Calculated properties

With DFT (r2SCAN), we obtain for Mg3Cu5 (space group Cmmm) a volume of 14.0 Å3/atom. With DFT (r2SCAN), we obtain for CaScS2 (space group R-3m) a volume of 19.9 Å3/atom. Calculations on K3NpO2F5 (space group I41/a) with r2SCAN+U yield a volume of 16.9 Å3/atom. Experiment gives it a volume of 17.12 Å³/atom (diffraction). Calculations on C21H18O7 (space group P1) with r2SCAN+rVV10 yield a volume of 9.0 Å3/atom. When it is measured, the volume is 10.02 Å³/atom (293 K, diffraction). Calculations on Y2Ni3 (space group Fdd2) with DFT (r2SCAN) yield a volume of 17.4 Å3/atom. With r2SCAN+rVV10, we obtain for K3Ca2US6 (space group C2/m) a volume of 25.9 Å3/atom. Calculations on LaAu2Sn2 (space group P21/m) with DFT (r2SCAN) yield a volume of 24.5 Å3/atom. With DFT (r2SCAN), we obtain for Li3Np3TiS8 (space group R-3m) a volume of 21.7 Å3/atom. With DFT (r2SCAN), we obtain for Ag4Al3 (space group P-1) a volume of 16.4 Å3/atom. Calculations on Cs3Rb2KF6 (space group C2/m) with DFT (r2SCAN) yield a volume of 24.0 Å3/atom. Calculations on Fe2SbBr8 (space group C2/m) with r2SCAN+U+rVV10 yield a volume of 31.4 Å3/atom. Calculations on Co7Sb2O12 (space group C2) with r2SCAN+U yield a volume of 11.4 Å3/atom. With DFT (r2SCAN), we obtain for TlS2AtO8 (space group C2/m) a volume of 17.7 Å3/atom. With r2SCAN+U, we obtain for Li4Co3O7 (space group P-1) a volume of 8.0 Å3/atom. With r2SCAN+rVV10, we obtain for Rb3Ce3TiS8 (space group R-3m) a volume of 29.4 Å3/atom. With r2SCAN+U, we obtain for AgBiNiF6 (space group P-31c) a volume of 15.1 Å3/atom. Calculations on HoMoO4Br (space group P-1) with DFT (r2SCAN) yield a volume of 17.5 Å3/atom. Calculations on Ni8Sn2Ge (space group Immm) with DFT (r2SCAN) yield a volume of 12.9 Å3/atom. Calculations on Mg4Ag3Ga (space group P4/mmm) with DFT (r2SCAN) yield a volume of 18.1 Å3/atom. With r2SCAN+rVV10, we obtain for C22H28CuN2O10 (space group P-1) a volume of 8.9 Å3/atom. With DFT (r2SCAN), we obtain for Hf2NiGe (space group P21/m) a volume of 17.3 Å3/atom. With DFT (r2SCAN), we obtain for ScMn6Fe6 (space group Immm) a volume of 13.4 Å3/atom. With r2SCAN+rVV10, we obtain for Rb2NbBr8 (space group C2/m) a volume of 39.2 Å3/atom. Calculations on K2Hg3Ta2S8 (space group C2) with r2SCAN+rVV10 yield a volume of 26.7 Å3/atom. Calculations on KLiZnH4 (space group P63) with DFT (r2SCAN) yield a volume of 14.2 Å3/atom. With r2SCAN+U, we obtain for K3Cr(CO3)(PO4) (space group P21/m) a volume of 14.2 Å3/atom. Calculations on MgNi7B3 (space group I41/amd) with DFT (r2SCAN) yield a volume of 9.6 Å3/atom. With DFT (r2SCAN), we obtain for Ba2ZnGe2 (space group C2/m) a volume of 29.7 Å3/atom. With r2SCAN+rVV10, we obtain for Na2SrZnBi2 (space group Pmc21) a volume of 29.1 Å3/atom. Calculations on MoNiPt6 (space group C2/m) with DFT (r2SCAN) yield a volume of 14.8 Å3/atom. With r2SCAN+rVV10, we obtain for C8H10BaN4O8 (space group P-1) a volume of 9.5 Å3/atom. With r2SCAN+rVV10, we obtain for CaLaY2As4 (space group P2/m) a volume of 26.2 Å3/atom.